With HSE06, we obtain for P replacing O (next to 1 Ge and 1 Hf) in Ge$_2$HfO$_9$Sr$_3$ in P$\bar{3}$m1, trigonal (1 out of 27) a lattice constant a of 5.622 Å, a lattice constant c of 6.919 Å, a mean distance from the doped site to its 2 nearest neighbours of 2.331 Å and a change in volume per atom of 5.867 %.
Calculations on AuGaMg$_2$Se$_4$ in I$\bar{4}$2m, tetragonal with r2SCAN yield a lattice constant a of 5.959 Å and a lattice constant c of 11.39 Å.
With r2SCAN, we obtain for Ca replacing Sn in Ruddlesden-Popper dibarium stannate in I4/mmm, tetragonal (1 out of 5) a lattice constant a of 4.205 Å, a lattice constant c of 13.33 Å, a mean distance from the doped site to its 6 nearest neighbours of 2.240 Å and a change in volume per atom of 2.363 %.
With r2SCAN, we obtain for Si replacing Al in Al$_2$P$_2$Sr in P6$_3$/mmc, hexagonal (1 out of 12) a lattice constant a of 3.889 Å, a lattice constant c of 17.19 Å, a mean distance from the doped site to its 4 nearest neighbours of 2.399 Å and a change in volume per atom of -1.154 %.
Calculations on AgAl$_7$Ca$_2$ in P$\bar{4}$m2, tetragonal with r2SCAN yield a lattice constant a of 4.261 Å and a lattice constant c of 11.42 Å.
With r2SCAN, we obtain for Pd$_2$Si$_2$Zn in C2/m, monoclinic a lattice constant a of 5.508 Å, a lattice constant b of 6.934 Å, a lattice constant c of 4.382 Å, a density of 6.945 g/cm³, a mean distance to the nearest neighbour of 2.473 Å and a mean distance from Pd to its 9 nearest neighbours of 2.610 Å.
With r2SCAN, we obtain for Sb substituting for Ge (site 2 of 4) in SnSi2Ge3 in P-4m2 (1 in 12) a lattice constant a of 4.089 Å, a lattice constant c of 17.34 Å, a mean distance from the doped site to its 4 nearest neighbours of 2.616 Å and a change in volume per atom of 2.404 %.
Calculations on Au$_3$Ni$_2$Ti$_3$ in P$\bar{6}$2m, hexagonal with r2SCAN yield a lattice constant a of 6.777 Å and a lattice constant c of 3.054 Å.
With r2SCAN, we obtain for CHf$_2$Ru$_6$ in Fm$\bar{3}$m, cubic a lattice constant a of 7.965 Å, a density of 12.82 g/cm³, a mean distance to the nearest neighbour of 2.217 Å and a mean distance from Hf to its 12 nearest neighbours of 2.817 Å.
With r2SCAN, we obtain for Fe replacing Co (site 4 of 5) in Co$_5$Pt$_7$ in Cm, monoclinic (1 out of 15) a lattice constant a of 11.30 Å, a lattice constant b of 3.821 Å, a lattice constant c of 8.538 Å, a mean distance from the doped site to its 12 nearest neighbours of 2.615 Å and a change in volume per atom of 0.091 %.
With HSE06, we obtain for cobalt metagermanate in C2/c, monoclinic a lattice constant a of 9.666 Å, a lattice constant b of 9.072 Å, a lattice constant c of 5.185 Å, a density of 5.356 g/cm³, a mean distance to the nearest neighbour of 1.802 Å and a β of the conventional cell of 101.6 °. As measured, CoGeO3 (C2/c) has a = 9.662, b = 8.993, c = 5.17 Å (monoclinic pyroxene, 300 K, powder XRD, on the paper's own axes).
With r2SCAN, we obtain for Ba replacing K in Cu$_2$KP$_2$Rb$_3$ in Pm, monoclinic (1 out of 6) a lattice constant a of 6.108 Å, a lattice constant b of 5.862 Å, a lattice constant c of 6.651 Å, a mean distance from the doped site to its 15 nearest neighbours of 3.712 Å and a change in volume per atom of -0.369 %.
Calculations on Ag replacing Pt in Al$_2$NiPt in I$\bar{4}$m2, tetragonal (1 out of 9) with r2SCAN yield a lattice constant a of 3.627 Å, a lattice constant c of 8.070 Å, a mean distance from the doped site to its 12 nearest neighbours of 2.686 Å and a change in volume per atom of 0.522 %.
With r2SCAN, we obtain for Ga replacing Al (site 1 of 3) in Al$_4$Au$_3$SnY$_2$ in C222, orthorhombic (1 out of 12) a lattice constant a of 6.061 Å, a lattice constant b of 6.061 Å, a lattice constant c of 10.95 Å, a mean distance from the doped site to its 4 nearest neighbours of 2.592 Å and a change in volume per atom of 0.043 %.
With r2SCAN, we obtain for Ti4Ni4Ge3Si in Pm a lattice constant a of 6.208 Å, a lattice constant b of 3.700 Å and a lattice constant c of 7.065 Å.
Calculations on AgAu$_2$CuSn$_2$ in Cmme, orthorhombic with r2SCAN yield a lattice constant a of 5.855 Å, a lattice constant b of 13.29 Å, a lattice constant c of 5.952 Å, a density of 11.52 g/cm³, a mean distance to the nearest neighbour of 2.730 Å and a shortest distance between two atoms of 2.693 Å.